At the AM05 level, Pb2CdSeSTe [Cm] (remark: doubtful: it includes the strain energy of another functional's geometry) shows an alloy formation enthalpy from the P3m1 parent compounds Pb2CdSe2Te and Pb2CdS2Te of 3.692 meV per atom. At the r2SCAN+rVV10 level, ZrTiS2Se2 [#156] shows a cell volume per atom of 22.8 Å3/atom. At the r²SCAN level, Al5P2AsN2 [I-4m2] (at 1.5 GPa) (remark: without LO-TO splitting) shows an ω_max(Γ) of 609 cm-1. At the PBEsol+DMFT level, TiNiCuAl [#216] (at 12 GPa) shows a calculated band gap of 0.00 eV. According to PET-MAD-S 1.6 (machine-learned potential), N2H8AtCl [#216] (at 1.5 GPa) has a cell volume per atom of 11.4 Å3/atom. According to HSE06, La2CuNi2 [#71] has a calculated band gap of 0.00 eV. At the PET-MAD-S 1.6 (machine-learned potential) level, Pt4SnSi3S4 [#1] shows a Hill shear modulus of 80.91 GPa, an isotropic Young's modulus in the Voigt–Reuss–Hill (VRH) scheme of 203.7 GPa, a maximum zone-centre vibrational frequency of the computational cell of 407.9 cm-1, an alloy formation enthalpy from the Pca21 parent compounds PtSiS and PtSnS of 36.59 meV per atom, a Poisson's ratio (Hill) of 0.259 and a longitudinal acoustic velocity (polycrystalline average) of 5.277 km/s. At the r²SCAN level, BeCu2I4 [#121] shows a calculated band gap of 2.74 eV. According to PBEsol, CaCu2In [#225] has a DOS within ~0.2 eV of EF of 0.465 states/eV per atom, an average vF of 7.251 10⁵ m/s, a Hill shear modulus of 23.01 GPa, an isotropic Young's modulus in the Voigt–Reuss–Hill (VRH) scheme of 62.34 GPa, an elastic stiffness coefficient c11 of 102.3 GPa and an elastic stiffness coefficient c12 of 56.10 GPa. According to LDA, Li5CdCu4 [Cmmm] has a DOS within ~0.2 eV of EF of 0.276 states/eV per atom. According to LDA, RbCoSe2 [#119] (remark: doubtful) has an average vF of 3.089 10⁵ m/s. At the PBEsol level, Sr2Ge [Fm-3m] (-1.5% uniaxial strain along [111]) shows a cell volume per atom of 35.9 Å3/atom. Measurements on unstrained Sr2Ge (Pnma) find a volume of 33.67 Å³/atom (diffraction). According to MS2, RbLiHgF6 [#149] (remark: doubtful: it includes the strain energy of another functional's geometry) has an E_f of -1.74 eV per atom. According to r²SCAN, KAuS2 [#47] has a unit-cell edge length a of 3.523 Å, a lattice parameter b of 4.454 Å, a c-axis length of 6.679 Å, a density ρ of 4.756 g cm⁻³ and a mean nearest-neighbour distance of 2.607 Å. At the MACE-MPA-0 (machine-learned potential) level, In3GaPAs3 [#160] shows an E_f of -0.24 eV per atom. According to GLLB-SC, Nowotny–Juza LiMgAs has a calculated band gap of 2.63 eV. At the PET-MAD-S 1.6 (machine-learned potential) level, AgIn5S8 [#111] shows a cell volume per atom of 25.8 Å3/atom. According to r²SCAN, BaInSi2Ge [#44] has a calculated band gap of 0.00 eV. According to LDA, MgTiAuZn [#216] has an elastic stiffness coefficient c44 of 95.79 GPa, a Poisson's ratio (Hill) of 0.316, a longitudinal acoustic velocity (polycrystalline average) of 4.769 km/s, a transverse sound velocity vt of the polycrystalline aggregate of 2.471 km/s and a Debye temperature from elastic constants of 329.9 K. At the PBEsol level, Ga4AlPAs4 [#160] (-0.75% biaxial strain in the (0001) plane) shows a strain energy per atom of 1.313 meV per atom and a mean in-plane stress (negative in compression) of -1.280 GPa. According to r²SCAN, CaRh2AlSi [I4mm] (at 5 GPa) has a cell volume per atom of 16.8 Å3/atom. According to r²SCAN, Li2Ga [#63] (-1% uniaxial strain along [010]) has a cell volume per atom of 15.2 Å3/atom. Experimentally, unstrained Li2Ga (Cmcm) has a volume of 15.83 Å³/atom (diffraction). According to r2SCAN+SOC, Ba3Mg3Pd3Zn2Cd [#8] (remark: doubtful: it includes the strain energy of another functional's geometry) has an alloy formation enthalpy from the R3m parent compounds BaMgPdZn and BaMgPdCd of 1.932 meV per atom. At the PBEsol level, Rb4HCl3 [#221] shows a longitudinal acoustic velocity (polycrystalline average) of 3.128 km/s, a transverse sound velocity vt of the polycrystalline aggregate of 1.745 km/s and a Debye temperature from elastic constants of 179.0 K.